Simulation summary

| Compound | Symmetry | Case | measured | Functional | Remark | Result |
|---|---|---|---|---|---|---|
| CTe3S | Cm | - | - | MS2 | - | density of states within about 0.2 eV of the Fermi level 0.235 states/eV per atom |
| monoclinic VTa3O10 | Pm | pressure: 6 GPa | - | GGA-PBEsol | - | electron effective mass 0.71 electron masses |
| cubic ZnMgK2H6 | Fm-3m | - | - | PET-OMat-S (machine-learned potential) | without LO-TO splitting | highest zone-center phonon 1294 cm⁻¹ |
| rock-salt TiC | Fm-3m | at 5 GPa | - | GGA-PBEsol | - | density of states within about 0.2 eV of the Fermi level 0.148 states/eV per atom; Drude plasma energy (mean over directions) 3.596 eV; resistivity times mean free path, ρλ (mean over directions) 23.80 10⁻¹⁶ Ω m² |
| pyrite-type SnO2 | - | pressure: 4 GPa | SnO2 (P42/mnm): band gap 3.5 eV (n-type electrode) | GGA-PBE | doubtful | computed smallest direct gap 0.957 eV |
| hcp Ta | - | - | - | LDA | without LO-TO splitting | highest zone-center phonon 197 cm⁻¹ |
| tetragonal In2Pt | I4/mcm | - | In2Pt (Fm-3m): volume 21.37 Å³/atom (diffraction) | LDA | - | volume 19.7 Å³ per atom |
| HfMnGe | P-62m | - | - | GGA-PBEsol | - | computed band gap 0.00 eV |
| ZrHfO4 | P-4m2 | at 9 GPa | - | LDA (VWN) | - | computed band gap 4.11 eV |
| AgFeSiO4 | Pnma | - | - | r²SCAN | - | computed gap between filled and empty bands at the mesh's k-points, which can be wider than the band gap (0 if under 0.1 eV) 1.17 eV |
| Co3Cd4 | C2/m | - | - | PET-OMat-S (machine-learned potential) | - | bulk modulus 82 GPa |
| GeBiSbTe4 | - | freestanding sheet, uniaxial strain εxx = +3%, x ∥ shortest lattice vector | - | HSE06@PBE | - | computed band gap 0.61 eV |
| rhombohedral MoHfNa2O6 | R3 | +1% uniaxial deformation along [1-100] | - | GGA-PBEsol | doubtful | hole mass (harmonic mean over directions) 3.200 m_e |
| corundum-type Ga2O3 | - | - | smallest direct gap 5.3 eV (α (corundum)) | HSE | - | computed smallest direct gap 4.313 eV |
| orthorhombic Ti2ScKO6 | Amm2 | cell parameters taken from KScZr2O6 | - | r²SCAN | - | mean distance to the nearest neighbour 1.965 Å; mean distance from the Ti site to its 6 nearest neighbours 2.109 Å |
| orthorhombic PAsO4 | Pnma | - | - | rev-vdW-DF2 | - | hole mass (harmonic mean over directions) 3.003 m_e |
| tetragonal NbKO3 | - | -1% uniaxial deformation along [100] | - | GGA-PBEsol | - | energy relative to the unstrained cell 1.453 meV/atom; uniaxial stress, positive in tension -3.326 GPa |
| rock-salt CaO | Fm-3m | at 6 GPa | CaO (Fm-3m) at ambient pressure: optical gap 6.9 eV (at an unstated temperature) | GW (G0W0@PBE) | - | computed band gap 5.93 eV |
| CoNiGeSi | P21 | +3% uniaxial strain along [010], other dimensions held | - | PET-MAD-S 1.6 (machine-learned potential) | - | energy relative to the unstrained cell 6.959 meV/atom; uniaxial stress, positive in tension 6.060 GPa |
| monoclinic Ta3ZrSi4 | Pm | [001], [010] shear strain component = +5.4% | - | PET-OMat-S (machine-learned potential) | - | energy relative to the unstrained cell 20.83 meV/atom; shear stress 7.747 GPa |
| rhombohedral PtTlCsCl3Br3 | R3m | - | - | r²SCAN | - | electron effective mass 0.65 electron masses |
| TaFe2B4 | Immm | - | - | GGA-PBEsol | - | density of states within about 0.2 eV of the Fermi level 0.561 states/eV per atom; spin polarisation near the Fermi level -55.98 %; largest spin moment on one atom 0.937 μB |
| Mo3S5Te | - | sheet | - | r²SCAN+rVV10 | - | hole mass (harmonic mean over directions) 0.647 m_e |
| cubic SbRb3 | Fm-3m | - | - | LDA | doubtful: the gap is so narrow that the bands may be inverted | hole mass (harmonic mean over directions) 0.796 m_e |
| monoclinic Cu3Ni2 | C2/m | (001) plane strained biaxially by +2.4% | - | GGA-PBE | - | volume 11.7 Å³ per atom |
| monoclinic Al3Ga3N5As | Cm | (001) plane strained biaxially by -1% | - | MACE-MPA-0 (machine-learned potential) | - | energy relative to the unstrained cell 2.047 meV/atom; mean in-plane stress, positive in tension -2.587 GPa |
| vysotskite (PdS) | P42/m | - | formation enthalpy -75 kJ/mol | GGA-PBE | - | formation energy -0.37 eV per atom |
| rhombohedral Al2LuLaO6 | R32 | - | - | GGA-PBE | - | volume 10.6 Å³ per atom |
| monoclinic SnCaNa2O4 | C2/m | (010) plane strained biaxially by -0.8% | - | LDA | - | mean in-plane stress, positive in tension -1.466 GPa |
| SnGeSeTe | R3m | - | - | B3LYP | doubtful: the step to a band edge, which was taken from another method's bands, may not hold here | computed smallest direct gap 0.929 eV |
| hexagonal Al2GaInN4 | P-6m2 | pressure: 8 GPa | - | r²SCAN | - | hole mass (harmonic mean over directions) 0.595 m_e |
| HfCl4 | P2/c | +4.5% shear strain between [010] and [001] | - | PBE+D3(BJ) | - | computed band gap 3.85 eV |